Simulation summary

mBEEF run on intermetallic SrAgCu in P-6m2, hexagonal finished: DOS within ~0.2 eV of EF = 0.358 states/eV per atom, average electron speed at the Fermi level = 7.776 10⁵ m/s
PBEsol+D3(BJ) run on BiSb3Se4Te2 in Cm, monoclinic, two-dimensional (2D) nanosheet, 2-layer stack finished: ionization potential = 5.5 eV
MVS run on B4CO4 in I-4, tetragonal finished: conduction-band effective mass = 0.53 m₀
GGA-PBEsol run on LaY5Ir2O14 (lanthanum yttrium iridium oxide) in C2/m, monoclinic finished: mean atomic volume = 13 A^3/atom
HSE06 run on CeNiB4 (cerium nickel boride) in I4/mmm, tetragonal, neutral boron vacancy (4-fold site), 24 atoms per supercell finished: DOS within ~0.4 eV of EF = 0.442 states/eV per atom
HSE06 run on Mg2Pb3S5 (magnesium lead sulfide) in C2/m, monoclinic, neutral antisite sulfur on the lead sublattice (site 2 of 2), 40-atom supercell, elemental reference states (remark: doubtful: it includes the strain energy of another functional's geometry) finished: E_f = 2.2 eV
HSE06 run on monoclinic wolframite ScNbO4, silicon substituting for oxygen (next to 2 Nb and 1 Sc), with 6.25% silicon finished: calculated maximum bandgap in the neighbourhood of the Fermi energy = 2.692 eV, calculated highest occupied to lowest unoccupied eigenvalue gap = 1.648 eV; vs expt.: undoped ScNbO4 (monoclinic wolframite-type, P2/c): band gap 4.8 eV (powder, UV-vis diffuse reflectance)
PET-OMat-S (machine-learned potential) run on (101) intermetallic V4MoIr5 surface in P4/mmm, tetragonal, thickness t = 5.4 Å finished: surface energy per unit area = 2.7 J/m2
HSE06 run on (11-20) intermetallic Sc4Pt2AuAg surface in R-3m, rhombohedral, thickness t = 11.7 Å (remark: doubtful: it includes the strain energy of another functional's geometry) finished: surface energy per unit area = 1.2 J/m2
r²SCAN+D3(BJ)-ATM run on Ba3SiO5 in I4/mcm, tetragonal, silver substituting for silicon, 1/4 substitution finished: total spin moment per cell = 1 μ_B, largest on-site spin moment = 0.241 μ_B
r²SCAN run on monoclinic HfMo2O8 in C2/c, monoclinic, tungsten substituting for molybdenum, 1/8 substitution (remark: doubtful: the cell isn't fully relaxed) finished: substitutional energy = -0.8 eV
r²SCAN+D3(BJ) run on Bi3SbS6 in Cmc21, orthorhombic (remark: doubtful: it includes the strain energy of another functional's geometry) finished: enthalpy of formation = -0.4 eV per atom
PET-OMat-S (machine-learned potential) run on FeRh4Si2 in R-3m, (10-11) surface, 6.9 Å film finished: surface energy per unit area = 1.9 J/m2
r²SCAN+SOC run on AgGaSTe in Cc, monoclinic finished: calculated band gap = 1.0 eV
GGA-PBEsol run on intermetallic Sr3Ag9In2 in C2/m, monoclinic, barium substituting for strontium (18-fold site), 1/6 substitution finished: substitutional energy = -0.1 eV
HSE06 run on Mn4Ir2Rh4Pt2AlGa3 in Fmm2, orthorhombic (remark: doubtful: it includes the strain energy of another functional's geometry) finished: enthalpy of formation = -0.8 eV per atom
HSE06 run on intermetallic SrMg11Pt in C2/m, monoclinic, calcium substituting for strontium, 1/4 substitution finished: DOS within ~0.4 eV of EF = 0.427 states/eV per atom
GGA-PBEsol run on Sn2Ge3 in I41, neutral Ge-on-Sn antisite, 30-atom cell finished: DOS within ~0.4 eV of EF = 0.073 states/eV per atom
MS-B86bl run on TiWB2 in Amm2, (110) surface, 5.5 Å film finished: DOS within ~0.2 eV of EF = 0.511 states/eV per atom
GGA-PBEsol run on Sc2O (scandium oxide), film with its surfaces parallel to the (101) planes, roughly 12 angstroms thick finished: vacuum work function = 3.1 eV
r²SCAN run on intermetallic Fe5Ni6Cu in Cmmm, orthorhombic finished: calculated band gap = 0.0 eV
GGA-PBEsol run on intermetallic BaSr3Zn2 in C2/m, monoclinic finished: DOS within ~0.4 eV of EF = 1.248 states/eV per atom, GH = 6.59 GPa, Young's modulus (Voigt–Reuss–Hill average) = 17.25 GPa, νH = 0.310, polycrystalline longitudinal sound velocity = 2.539 km s⁻¹, polycrystalline shear wave velocity = 1.333 km s⁻¹
PBEsol+SOC run on Li2UN2 (lithium uranium nitride) in P-3m1, trigonal, (11-20) face, thickness t = 3.4 Å finished: vacuum work function = 2.7 eV
GGA-PBEsol run on Ba2PdCuN (barium palladium copper nitride) in P4/mmm, tetragonal finished: DOS within ~0.4 eV of EF = 0.300 states/eV per atom